compound	space group	system	measured	functional	remark	ionisation energy [eV]
SnSiO$_4$	C222$_1$	(110) face, t$_{film}$ = 15.3 Å	-	PBEsol	-	8.3
wurtzite CdTe	P63mc	(10-10) surface, 15.9 Å film	CdTe (F-43m): ionisation energy = 5.7 eV	PBEsol	-	5.3
Ca$_2$F$_3$Cl	R3m	(11-20) face, t$_{film}$ = 3.9 Å	-	WC	-	6.7
Ga$_2$TeSe	R3m	atomically thin sheet, 1-layer	-	PBE+D3(BJ)	doubtful	5.1
tin(IV) oxide	P4$_2$/nmc	(100) face, t$_{film}$ = 10.8 Å	SnO2 (P42/mnm): ionisation energy = 8.6 eV	RPBE	-	6.5
3C-SiC	F-43m	(110) surface, 6.2 Å film, hydrogen-capped	-	r2SCAN+D3(BJ)	-	5.4
hexagonal lanthanum oxysulphide	-	(11-20) face, t$_{film}$ = 6.1 Å	-	optB86b-vdW	-	4.2
orthorhombic stannous selenide	Pnma	atomically thin sheet, 1-layer	SnSe (orthorhombic (GeS-type, Pnma)): ionisation energy = 4.92 eV ((100) face, XPS secondary cut-off)	LDA	-	4.7
CdHgSSe	R3m	(11-20) face, t$_{film}$ = 8.5 Å	-	PBE	-	5.6
AgTlTe	Pnma	(010) surface, 7.4 Å film	-	PBEsol	-	4.7
aluminium nitride	F-43m	(110) face, t$_{film}$ = 4.7 Å	AlN (P63mc): ionisation energy = 9.5 eV (air-exposed epitaxial film, unchanged after sputter and anneal, synchrotron ARUPS)	PBE	-	5.2
KO3Br	-	(11-20) film, about 12 Å thick	-	PBEsol+D3	-	6.3
monoclinic calcium dicarbide-II	-	(010) face, t$_{film}$ = 4.1 Å	-	PBE	-	5.9
Zn$_2$SeTe	R3m	(11-20) face, t$_{film}$ = 6.3 Å	-	PBE	-	5.5
B$_2$PSb	P3m1	(11-20) face, t$_{film}$ = 3.5 Å	-	revPBE	-	5.0
BiSi$_2$TaO$_8$	I-4m2	(100) face, t$_{film}$ = 6.9 Å	-	PBE	-	6.7
m-hafnium(IV) oxide	-	(001) face, t$_{film}$ = 5.2 Å	-	PBE	-	7.1
Ge$_2$Si	P3m1	(11-20) face, H-terminated 7.9 Å slab	-	LDA	-	4.7
carbon	Fd-3m	(111) face, H-terminated 18.6 Å slab	-	HSE06@PBE	-	4.0
alpha-HgI2	P42/nmc	sheet, 2 layers	-	LDA	-	5.9
argutite (germanium(IV) oxide)	-	(100) face, t$_{film}$ = 6.6 Å	-	HSE03	-	9.5
Mg6SeTe5	P-3m1	(10-10) surface, 3.6 Å film	-	PBE0@PBE	-	5.3
roquesite (copper indium disulfide)	-	(110) face, t$_{film}$ = 5.9 Å	CuInS2 (I-42d): ionisation energy = 5.05 eV	revPBE	-	5.2
wurtzite GaN	P63mc	(10-10) surface, 11.0 Å film	GaN (P63mc): ionisation energy = 7.5 eV (p-type; sum of electron affinity and band gap)	LDA	-	6.1
Al$_2$TeSe	-	atomically thin sheet	-	PBEsol	doubtful	5.2
1T-HfSe2	P-3m1	sheet, 1 layer	-	PBE+rVV10L	-	5.5
diamond cubic elemental silicon	Fd-3m	(111) face, H-terminated 9.4 Å slab	-	rSCAN	-	5.0
ZnTe	-	(10-10) film, about 11 Å thick, with Se for the outermost Te	-	PBE+D3	-	5.4
θ-aluminum(III) oxide	C2/m	(100) face, t$_{film}$ = 11.6 Å	-	PBE	-	6.9
rutile titanium(IV) oxide	-	(100) face, t$_{film}$ = 4.6 Å	TiO2 (P42/mnm): ionisation energy = 8 eV ((110) face)	PBEsol	-	8.0
Ga$_2$TeS	-	atomically thin sheet	-	LDA	doubtful	5.1
InAlSe$_3$	R3c	(11-20) face, t$_{film}$ = 13.3 Å	-	HSE06@PBE	-	6.5